{"formula": "Zr2Ag", "sg": "#69", "observed": "Zr2Ag (I4/mmm): volume 21.08 Å³/atom (diffraction)", "xc": "PET-OMAD-S (machine-learned potential)", "volume [Å³ per atom]": 20.5}
{"formula": "V2S2SeTe", "sg": "#156", "xc": "PBE+D3(BJ)", "volume [Å³ per atom]": 18.6}
{"formula": "Hf2ZrGeO8", "sg": "P2", "xc": "r²SCAN", "volume [Å³ per atom]": 13.1}
{"formula": "HfSiC2", "sg": "R3m", "case": "+3% biaxial strain in the (0001) plane", "xc": "PBEsol", "volume [Å³ per atom]": 13.5}
{"formula": "Sn2P", "sg": "I41/amd", "case": "+1.5% biaxial strain in the (001) plane", "xc": "PET-MAD-S 1.6 (machine-learned potential)", "volume [Å³ per atom]": 23.9}
{"formula": "cubic lanthanum sesquioxide", "sg": "#206", "case": "+1.6% (111) biaxial strain", "observed": "unstrained La2O3 (Ia-3): volume 18.62 Å³/atom (diffraction)", "xc": "r2SCAN+D3(BJ)", "volume [Å³ per atom]": 18.6}
{"formula": "RuSi (ruthenium monosilicide)", "sg": "#216", "xc": "WC", "volume [Å³ per atom]": 18.3}
{"formula": "epsilon-iron monosilicide", "sg": "#198", "case": "-1.5% uniaxial strain parallel to [111]", "xc": "PBEsol", "volume [Å³ per atom]": 10.6}